{"compound": "Na4BrF3", "space_group": "Pm-3m", "method": "DFT (PBE)", "enthalpy of formation [eV per atom]": -2.25}
{"compound": "CdHgS2", "space_group": "P3m1", "method": "DFT-LDA", "V/N [A^3/atom]": 24.2}
{"compound": "vacancy-ordered double perovskite Cs2SnBr6", "space_group": "Fm-3m", "method": "DFT (PBEsol)", "incompressibility [GPa]": 11, "expt.": "bulk modulus = 11 GPa (powder, synchrotron X-ray diffraction to 20 GPa)"}
{"compound": "B2AsSb", "space_group": "R3m", "system": "+1.5% uniaxial strain along [0001], other dimensions held", "method": "HSE06@PBE", "computed band gap [eV]": 1.21}
{"compound": "δ-TiN", "system": "-1.2% uniaxial strain parallel to [110]", "method": "r2SCAN meta-GGA", "lowest zone-centre optic mode frequency (negative when imaginary) [cm⁻¹]": 517.1}
{"compound": "AgTlI2", "space_group": "I4/mcm", "method": "HSE06 hybrid DFT", "computed minimum direct band gap [eV]": 2.193}
{"compound": "Zr2NbCN2", "space_group": "I4mm", "method": "PET-OMAD-S (machine-learned potential)", "incompressibility [GPa]": 247}
{"compound": "MoB", "space_group": "P-6m2", "method": "DFT-LDA", "V/N [A^3/atom]": 10.9, "expt.": "MoB (I41/amd): volume = 10.23 Å³/atom (diffraction)"}
{"compound": "Heusler ZrAu2In", "space_group": "Fm-3m", "method": "LDA (VWN)+SOC", "remark": "doubtful", "mean carrier speed at the Fermi energy [10⁵ m/s]": 6.918}
{"compound": "CaPb3", "space_group": "Pm-3m", "method": "DFT-LDA", "DOS near E_F (about ±0.2 eV) [states/eV per atom]": 0.345}
{"compound": "B2 AlIr", "space_group": "Pm-3m", "method": "PET-OMAD-S (machine-learned potential)", "longitudinal wave speed c_L in a polycrystal [km/s]": 5.271, "shear sound speed (polycrystalline) [km/s]": 2.888, "Debye temperature from elastic constants [K]": 404.1}
{"compound": "Nb4CN2", "space_group": "I4/mmm", "method": "r2SCAN meta-GGA", "DOS near E_F (about ±0.2 eV) [states/eV per atom]": 0.455}